According to r2SCAN+rVV10, graphite (C) (space group P6_3/mmc) (-1% uniaxial strain parallel to [1-100]) has a mean transverse strain of 0.040 %.

According to r²SCAN, tetragonal ordered Cs1.5Rb0.5Te (space group P-4m2) ((001)-plane biaxial strain: +1.5%, cell clamped out of plane) (remark: without LO-TO splitting) has a highest zone-center phonon frequency of 75 cm⁻¹.

At the HISS level, rhombohedral Al1 C1 Ti2 (space group R-3m) shows a volume of 13.6 Å³ per atom.

At the r2SCAN+D4 level, alpha-quartz SiO2 (space group P3_221) shows a calculated smallest direct gap of 6.888 eV. In the lab, SiO2 (P42/mnm) shows an optical gap of 8.75 eV (single crystal, 290 K, optical absorption threshold).

According to PET-OMAD-S (machine-learned potential), trigonal Al1 B5 N6 (space group P3m1) has a volume of 6.6 Å³ per atom.

At the GGA-PBEsol level, rhombohedral Ag1 I6 Li1 Pb2 (space group R3) shows a bulk modulus of 22 GPa.

According to LDA (VWN), Fe3PbSn2 (space group P6/mmm) (remark: not the ground state) has a net magnetic moment of 0.85 μB per atom.

According to LAK, tetragonal Ca1 Co2 Ge1 Si1 (space group I4mm) has a formation energy of -0.29 eV per atom.